La$_{3}$PdGa$_{3}$Si$_{2}$ [P-62m] by DFT-r2SCAN => volume 23.0 Å³ per atom
B$_{4}$CN$_{2}$ [Imma] by linear response in PBEsol => electron-phonon coupling λ 0.29
CrB2 [P63/mmc] by DFT-r2SCAN => density 5.26 g/cm³, cohesive energy 5.63 eV/atom, states at Fermi level 0.31 per eV per atom [lab value: CrB2 (AlB2 type, P6/mmm): density = 5.16 g/cm³ (X-ray)]
VCr$_{3}$Si [R3m] by DFT-HSE06 => calculated band gap 1.04 eV
In$_{2}$AsP [P-4m2] by strained cells' levels (r2SCAN, without spin-orbit coupling) => electrons' deformation potential 6.5 eV
zircon-type YVO$_{4}$ by DFT-r2SCAN => volume 13.3 Å³ per atom [lab value: volume = 13.28 Å³/atom (diffraction)]
Rb8AuIn11 [R-3c], temperature: 300, mass of: Au, mass: 35.0 by Boltzmann equation in r2SCAN, with Au's mass set to 35 => mean width of the phonons, as a share of their frequency, at 300 K by the Boltzmann equation in r2SCAN, with one element's mass changed 8.11 %
OsBeGe [I4mm] by MPB, on r2SCAN with the gap of HSE06 => least pitch of two waveguides at 1550 nm 835 nm
LaOBr(001) surface [P4/nmm] by DFT-r2SCAN => ionization potential 7.41 eV
GeAs$_{2}$ [Pnma] by r2SCAN+rVV10 => shear modulus 16 GPa, Young's modulus 40 GPa
HfTaCo$_{4}$ [F-43m] by DFT-r2SCAN => volume 13.2 Å³ per atom
Cu2Hg3Ga2S2Cl6 [P-1] by HSEsol => static dielectric constant 6.4
LiGa$_{2}$AsTe$_{2}$ [I-4m2] by r2SCAN+rVV10 => bulk modulus 42 GPa
GeV$_{2}$O$_{6}$ [P-1] by r2SCAN+U (remark: the magnetic order is undecided) => largest atomic moment 0.81 μB, magnetisation 0.25 T, lead of parallel spins over the best other order 0.0 meV per magnetic atom
TiVTc2 [Fm-3m] by DFT-r2SCAN => resistivity at 300 K 9.0 μΩ cm
MoS$_{2}$ [R-3m] by r2SCAN+rVV10 => volume 18.1 Å³ per atom [lab value: MoS2 (R3m): volume = 17.61 Å³/atom (diffraction)]
Be2PH [Cmcm] by r2SCAN+rVV10 => net magnetic moment 0.00 μB per atom
BaPbBiAsF$_{4}$ [P3m1] by rev-vdW-DF2 => formation energy -2.33 eV per atom
Gd2SbO2 [Cmce] by DFT-r2SCAN => bulk modulus 63 GPa
Sc$_{5}$Te$_{4}$Se(001) surface [I4/mmm] by r2SCAN+rVV10 => surface energy 0.31 J/m²
Pb$_{4}$AsP$_{3}$ [R-3] by AMSET without the carriers' screening of phonons (r2SCAN's bands fitted to HSE06's, with spin-orbit coupling) => Seebeck coefficient with 10¹⁹ holes per cm³ at 600 K by AMSET 503 μV/K, rate at which polar phonons scatter holes in the pure crystal at 600 K 40.2 per ps
AgThPa$_{2}$N$_{5}$ [R3m] by DFT-r2SCAN => density 9.78 g/cm³, energy above competing phases 158 meV/atom, cohesive energy 6.52 eV/atom
Rb$_{2}$K$_{4}$O [P-6m2] by r2SCAN, from the optical spectrum => plasma energy of the free electrons 2.02 eV
ilmenite-type LiTaO$_{3}$ [R-3] by r2SCAN+U => calculated band gap 5.00 eV [lab value: LiTaO3 (R3c): band gap = 4.5 eV (UV absorption edge)]
Ba$_{2}$SrAu$_{2}$Al$_{2}$O$_{5}$ [P1] by DFT-r2SCAN => volume 19.1 Å³ per atom
ScMo(BO$_{3}$)$_{2}$ [R-3] by HSE06, on the structure from r2SCAN+U => electronic permittivity 3.73
murdochite-type Ni$_{6}$MnO$_{8}$ by r2SCAN+U+rVV10 => density 6.20 g/cm³, energy above competing phases 7 meV/atom
Rb2Si4O9 [P-1], (011) surface by DFT-r2SCAN => surface energy 0.42 J/m²
GaTiSbO$_{6}$ [P4$_{2}$nm], temperature: 300 by Boltzmann equation in r2SCAN+U => mean lattice thermal conductivity at 300 K by the Boltzmann equation in r2SCAN+U 14.81 W/(m K), lattice thermal conductivity in its worst direction at 300 K by the Boltzmann equation in r2SCAN+U 13.98 W/(m K), ratio of the best direction's lattice thermal conductivity to the worst's at 300 K by the Boltzmann equation in r2SCAN+U 1.18, mean width of the phonons, as a share of their frequency, at 300 K by the Boltzmann equation in r2SCAN+U 1.57 %, share of the lattice thermal conductivity that is tunnelling between modes at 300 K by the Boltzmann equation in r2SCAN+U 3.82 %
ScTi4N6 [Cmcm] by DFT-r2SCAN => calculated band gap 0.00 eV
MgMn(CN2)2 [R-3m] by DFT-r2SCAN => density 2.97 g/cm³, energy above competing phases 7 meV/atom, cohesive energy 5.44 eV/atom
HgCdI$_{4}$ [I-4] by DFT (LDA) => density 6.10 g/cm³, energy above competing phases 15 meV/atom